Calculated properties

compound	symmetry	system	theory	total magnetic moment per atom [Bohr magnetons per atom]	expt.
MgFeSn	#129	AFM ↑↑↓↓	DFT (r2SCAN)	0.00	-
Fe3SnTe2	P63/mmc	-	rVV10	1.09	-
CoPd₅	#65	-	LAK	0.65	-
HfZrMn₄	#216	magnetic configuration: parallel	v2-sregTM	0.50	-
CePt	#63	+3.6% uniaxial strain parallel to [100]	DFT (PBEsol)	0.21	-
Rh₂Co₃PtAl₂	#47	-	hybrid DFT (HSE06)	0.87	-
Co₂Pt	#164	-	DFT (PBEsol)	1.22	-
CoPt₃	#129	at the lattice parameters of CoMn₃	DFT (PBEsol)	0.24	unstrained Co0.25Pt0.75 (Pm-3m): saturation moment per atom = 0.7 μB